DFT results

compound; symmetry; system; theory; remark; result; experimental value
SnMo7(P2O7)8; P-1, no. 2; -; r²SCAN+U; -; bulk modulus 61 GPa; -
indium(III) selenide; P-3m1, no. 164; -; DD-r²SCANH with spin-orbit coupling; -; calculated band gap 0.80 eV; In2Se3 (α): band gap 1.2 eV
In2GeTe; I-42d, no. 122; -; HSE06; -; calculated least direct gap 0.50 eV; -
ScTa(AsO4)2(SO4); Cc; -; r²SCAN; -; "density 3.76 g/cm³; energy above competing phases 33 meV/atom; cohesive energy 5.31 eV/atom"; -
Fe7Ti5O18; P1, no. 1; -; r²SCAN+U; -; "largest atomic moment 3.94 μB; magnetisation 0.74 T; lead of parallel spins over the best other order -43 meV per magnetic atom"; -
GdFeSi(001) surface; P4/nmm, no. 129; -; r²SCAN; -; work function 2.60 eV; -
chromium selenide bromide; Pmmn, no. 59; -; HSE06; -; calculated least direct gap 1.07 eV; -
XeTe2O2F10; P21/c; Sb on Te's site; the study of a defect in HSE06 (with r²SCAN+rVV10's lattice and size correction); -; "defect's acceptor level by HSE06, above the valence-band top 1.68 eV; defect's deepest level by HSE06, from the nearer band edge 1.68 eV"; -
Co3GaN; Pm-3m; (111) surface; r²SCAN; -; work function 5.05 eV; -
In12RuV3O28; Imm2, no. 44; -; r²SCAN; -; "largest atomic moment 1.35 μB; magnetisation 0.00 T; lead of parallel spins over the best other order -5 meV per magnetic atom"; -
RbAgHfTe3; P2_1/m, no. 11; -; r²SCAN; -; electronic permittivity by r2SCAN 8.42; -
LuNbGe; P4/nmm; -; r²SCAN+rVV10; -; bulk modulus 118 GPa; -
Pt8Te; I4/mmm, no. 139; -; r²SCAN; -; formation energy 0.03 eV per atom; -
cubic manganese hexafluorozirconate; Fm-3m, no. 225; -; r²SCAN+U; -; calculated band gap 4.70 eV; -
double perovskite barium indium niobate; -; -; r²SCAN+rVV10; -; formation energy -2.98 eV per atom; -
Cs15TlTa8I48; Cm, no. 8; -; r²SCAN+rVV10; -; "largest atomic moment 0.69 μB; magnetisation 0.03 T; lead of parallel spins over the best other order 2 meV per magnetic atom"; -
Ca2Ti3O8; C2/m, no. 12; -; r²SCAN; -; volume 12.3 Å³ per atom; -
Rb2CdSnTe4(110) surface; I-42m, no. 121; -; r²SCAN+rVV10; may be polar; surface energy 0.70 J/m²; -
ilmenite TiSnO3; -; -; the RPA on parting layers (on PBEsol's orbitals, with r²SCAN+rVV10's spacing and relaxation); -; exfoliation energy by the RPA 12.6 meV/Å²; -
CaAl2Se4; Cccm, no. 66; -; r²SCAN; -; formation energy -1.40 eV per atom; -
LuInO3; P6_3cm, no. 185; -; derived from a search for surface states (r²SCAN); -; share of the crystal's semilocal gap that the face keeps 98 %; -
strontium zinc oxide(0001) surface; P3_121, no. 152; -; r²SCAN; -; surface energy 1.02 J/m²; -
InGe2Sb; I-42d, no. 122; -; r²SCAN+rVV10; -; bulk modulus 53 GPa; -
HfZr3O8; I-42m; neutral O vacancy; r²SCAN; -; change of the net moment by a vacancy 0.00 μB; -
wurtz-stannite Ag2CdSiS4; -; -; HSE06; -; "calculated least direct gap 2.21 eV; calculated band gap with spin-orbit coupling 2.20 eV; density 4.47 g/cm³; energy above competing phases -16 meV/atom"; band gap 2.56 eV (powder, diffuse reflectance)
In3Te4; R-3m, no. 166; -; r²SCAN+rVV10; -; "mean surface energy of the equilibrium shape 0.19 J/m²; flatness of the equilibrium shape 1.99; elongation of the equilibrium shape 1; formation energy of a 5 nm particle -0.283 eV per atom"; -
In2GeSe; I-42d, no. 122; -; the study of doping limits (r²SCAN, against HSE06's band edges); -; "n-type doping limit below the conduction-band bottom -0.76 eV; p-type doping limit above the valence-band top 0.38 eV; higher doping limit 0.38 eV"; -
NiAsO3; P1, no. 1; -; r²SCAN; -; "shear modulus 49 GPa; Young's modulus 126 GPa"; -
3C-SiC; F-43m; (110) surface; the study of adsorption in HSE06+D4 (starting from r²SCAN's structures); -; adsorption energy of S by HSE06+D4 -1.72 eV; -
ordered Cd0.2Zn0.8Te; P3m1, no. 156; -; DD-RSH-CAM with spin-orbit coupling; -; calculated band gap 1.99 eV; -
CoTh3Te2; C2/m; -; r²SCAN; -; formation energy -0.98 eV per atom; -
Ga2MoO6; P4_2/mnm, no. 136; interstitial silicon atom; the study of a defect in HSE06 (with r²SCAN's lattice and size correction); -; defect's deepest level by HSE06, from the nearer band edge 0.10 eV; -